Simulation summary

| crystal | symmetry | system | theory | remark | result | experiment |
|---|---|---|---|---|---|---|
| α-quartz-type GaAsO4 | - | ε_biax = -0.8% in the (10-10) plane | DFT (PBEsol) | - | energy relative to the unstrained cell 0.585 meV/atom; mean in-plane stress, positive in tension -0.597 GPa | - |
| ordered Ga0.25Al0.75As | #38 | - | GW (G0W0@PBE) | - | calculated band gap 1.92 eV | Ga0.25Al0.75As (alloy, F-43m): band gap = 2.0 eV (300 K, indirect, Schottky barrier photoresponse) |
| ordered W0.5Mo0.5STe | #8 | ε_biax = +1.5% in the (100) plane | PET-OMAD-S+D3(BJ) (machine-learned potential) | - | volume 20.4 Å³ per atom | - |
| Ge3Si | P63mc | - | DFT (PBEsol) | - | lattice constant a 3.964 Å; lattice constant c 13.02 Å; density 4.610 g/cm³; mean distance to the nearest neighbour 2.426 Å | - |
| ScCa2TaO6 | #25 | - | MACE-MPA-0 (machine-learned potential) | - | shear modulus (Hill average) 48.53 GPa; Young's modulus (Hill average) 125.8 GPa; Poisson's ratio (Hill average) 0.296; longitudinal speed of sound in a polycrystal 5.843 km/s; transverse speed of sound in a polycrystal 3.146 km/s; elastic Debye temperature 437.9 K | - |
| GaAlP2 | P3m1 | - | DFT (PBEsol) | - | lowest optical phonon at the zone centre (negative if imaginary) 54.54 cm⁻¹; mean electronic relative permittivity 9.421; long-wavelength refractive index (mean over directions) 3.069 | - |
| B20 RuGe | - | - | DFT (PBEsol) | - | shear modulus (Hill average) 89.08 GPa; Young's modulus (Hill average) 232.4 GPa; elastic constant C11 273.7 GPa; elastic constant C12 160.3 GPa; elastic constant C44 120.6 GPa | - |
| ordered CaTi0.5Zr0.5O3 | #124 | - | rigid-ion Morse (force field) | - | lowest optical phonon at the zone centre (negative if imaginary) -143.5 cm⁻¹ | - |
| ordered Sn0.5Ge0.5 | #12 | - | DFT (PBE) | - | volume 23.9 Å³ per atom | - |
| Al2NP | #187 | - | PBE+D3(BJ) | - | volume 19.2 Å³ per atom | - |
| Cu3Au-type MnNi3 | - | - | DFT (PBEsol) | doubtful | mean Fermi velocity 2.207 10⁵ m/s | - |
| cristobalite-like GeSe2 | #122 | under uniaxial strain of -1.6% in the [100] direction | HSE06 hybrid DFT | - | calculated band gap 2.10 eV | unstrained GeSe2 (amorphous): optical gap = 2.2 eV (optical absorption) |
| ScSn2TaO6 | #25 | - | DFT-LDA | - | mean electron effective mass 0.34 electron masses | - |
| Y3Si2Cl | #164 | - | DFT (PBEsol) | - | volume 23.5 Å³ per atom | - |
| GeBiSbTe4 | R-3m | at 4 GPa | rVV10 | doubtful: the gap is so narrow that the bands may be inverted | mean electron effective mass 0.05 electron masses | - |
| Re2O4Cl5 | P1 | +1.5% biaxial strain in the (001) plane | DFT (PBEsol) | - | largest spin moment on one atom 0.719 μB | - |
| HfZrGe2O8 | Pmm2 | at 7.5 GPa | PET-MAD-S 1.6 (machine-learned potential) | - | volume 10.2 Å³ per atom | - |
| PbGeAs2 | #160 | - | PET-OMAD-S+D3(BJ) (machine-learned potential) | - | elastic constant C11 56.31 GPa; elastic constant C12 19.30 GPa; elastic constant C13 10.76 GPa; elastic constant C33 59.39 GPa; elastic constant C44 -13.06 GPa | - |
| ordered In0.25Al0.75Sb0.25As0.75 | #8 | - | MACE-MPA-0 (machine-learned potential) | - | formation energy -0.33 eV per atom | - |
| mitrofanovite Pt3Te4 | - | - | r²SCAN+rVV10 | - | density of states within about 0.2 eV of the Fermi level 0.314 states/eV per atom | - |
| Na3NbO8 | #121 | - | DFT (PBEsol) | - | mean electron effective mass 2.21 electron masses | - |
| Hf5Al2C3 | #166 | ε_biax = +1.5% in the (0001) plane | DFT (PBE) | - | strain normal to the (0001) plane -0.775 % | - |
| perovskite CaTiO3 | #62 | - | DFT (PBEsol) | - | volume 11.0 Å³ per atom | volume = 11.17 Å³/atom (298 K, diffraction) |
| Zr2InBiTe2 | #115 | - | DFT-LDA | - | calculated band gap 0.00 eV | - |
| ordered W0.75Mo0.25Se1.5Te0.5 | #6 | ε_biax = -1.6% in the (001) plane | PBE+D3(BJ) | - | longest distance from Se to its first shell of neighbours 2.535 Å; strain normal to the (001) plane 0.689 % | - |
| ZrSiSe4 | Cmmm | - | DFT-LDA | - | lowest optical phonon at the zone centre (negative if imaginary) -29.79 cm⁻¹ | - |
| PtPd3Ge2Si2 | #6 | - | DFT (PBEsol) | - | calculated band gap 0.00 eV | - |
| Mo2TeS3 | Cm | +3% uniaxial strain along [001] | PBE+D3(BJ) | - | hole mass (harmonic mean over directions) 0.848 m_e; energy relative to the unstrained cell 8.862 meV/atom; uniaxial stress, positive in tension 5.028 GPa | - |
| V3As2O8 | #2 | - | PBE+U | - | volume 12.1 Å³ per atom | - |
| ordered Zn0.5Hg0.5I2 | #115 | ε_biax = +1.2% in the (001) plane | PBE+D3(BJ) | - | calculated band gap 1.51 eV | - |
| SnSi7C5Ge3 | #6 | - | PET-OMat-S (machine-learned potential) | - | volume 14.4 Å³ per atom | - |
| PbAs2O6 | #162 | at p = 2.5 GPa | DFT (PBEsol) | - | volume 12.5 Å³ per atom | - |